First-principles data

r²SCAN predicts that Fe2AsN (P4/mmm) has a volume of 13.0 Å^3/atom. r²SCAN predicts that orthorhombic BaBiSnF7 (P212121, no. 19) has a volume of 16.6 Å^3/atom. r2SCAN+U+rVV10 predicts that triclinic Y2BiNiO6 (P1, no. 1) has a volume of 12.6 Å^3/atom. PBEsol predicts that cubic FeNi (Fd-3m, no. 227) has a volume of 10.8 Å^3/atom. Experiment gives FeNi (P4/mmm) a volume of 11.49 Å³/atom (diffraction). r2SCAN+rVV10 gives Pt2TeSe4 (P-1) (no spin) a volume of 24.2 Å^3/atom. r²SCAN predicts that tetragonal La2YSe (P4/nmm, no. 129) has a volume of 33.0 Å^3/atom. r²SCAN gives monoclinic bismuth niobate (Cc, no. 9) a volume of 18.2 Å^3/atom. In the lab, BiNbO4 (P-1) shows a volume of 13.55 Å³/atom (diffraction). r²SCAN gives tetragonal FeGaAl2 (P42/mnm, no. 136) a volume of 15.3 Å^3/atom.